Simulation summary

Cu3Se2 (R32), at 4 GPa by GGA-PBEsol => volume 16 Å³/atom; vs experimental value: Cu3Se2 (P-421m) at ambient pressure: volume 17.54 Å³/atom (diffraction)
rhombohedral MgPt4ZnZr2 (R3m, rhombohedral), R3m configuration, 25% heteroatomic pairs by HSEsol (remark: doubtful: it includes the strain energy of another functional's geometry) => relative energy vs. the R-3m ordering with 100% heteroatomic pairs 55.79 meV atom⁻¹
monoclinic O2Sc6TiZr (Cm, monoclinic), same cell size and shape as Sc6HfZrO2 by r²SCAN => bulk elastic modulus 82 GPa
tetragonal Cu5SiSn (P4/mmm, tetragonal), uniaxial [110] strain of -3% by r²SCAN => average DOS within approximately ±0.2 eV of the Fermi level 0.275 states/eV per atom, elastic strain energy 4.129 meV atom⁻¹, axial stress under uniaxial loading (tensile positive) -3.004 GPa